DFT results

Compound  Space group  System  Functional  Remark  ω_max(Γ) [1/cm]  expt.
intermetallic NbRu₂Ti  Fm3̄m, #225  -  PET-OMAD-S (machine-learned potential)  without LO-TO splitting  238  -
heazlewoodite (Ni₃S₂)  -  -  DFT-PBEsol  without LO-TO splitting  368  highest zone-centre phonon 351 cm⁻¹ (Raman)
zirconium vanadium tungsten carbide ZrVWC₂  R3m, #160  -  DFT (r2SCAN)  without LO-TO splitting  665  -
tungsten molybdenum carbide WMoC  I4̄m2, #119  -  DFT (r2SCAN)  without LO-TO splitting  751  -
2H-MoSSe  P63mc  -  rev-vdW-DF2  without LO-TO splitting  430  MoSSe (P3m1): highest zone-centre phonon 442 cm⁻¹ (film, 1 layer, 10 K, Raman)
potassium lanthanum sulfide KLaS₂  R3̄m, #166  (0001)-plane biaxial strain: +1.5%  DFT-PBEsol  without LO-TO splitting  232  -
L1₂-ordered AgPt₃  -  -  DFT-PBEsol  without LO-TO splitting  205  -
intermetallic RhCuAl₄  I422, #97  -  SevenNet-l3i5 (machine-learned potential)  without LO-TO splitting  351  -
intermetallic LiCu₂Al  Fm3̄m, #225  -  PET-OMAD-S (machine-learned potential)  without LO-TO splitting  431  -
xenotime YPO₄  I4₁/amd, #141  -  DFT-PBE  without LO-TO splitting  1013  highest zone-centre phonon 1058 cm⁻¹ (Raman)
WTaCSi  P3m1, #156  -  DFT-PBEsol  without LO-TO splitting  650  -
CoAl3  P4/mmm  -  EAM (force field)  without LO-TO splitting  301  -
C40 MoSi₂  -  -  DFT-PBEsol  without LO-TO splitting  417  MoSi2 (I4/mmm): highest zone-centre phonon 440 cm⁻¹ (Raman scattering)
β1-NiZn  P4/mmm, #123  -  DFT-PBEsol  without LO-TO splitting  267  -
alpha-CsCl  Pm-3m  -  DFT (LDA)  without LO-TO splitting  112  CsCl (Pm-3m): highest zone-centre phonon 101 cm⁻¹ (film, far-infrared transmission)
intermetallic ScAu₂  I4/mmm, #139  -  DFT-PBEsol  without LO-TO splitting  219  -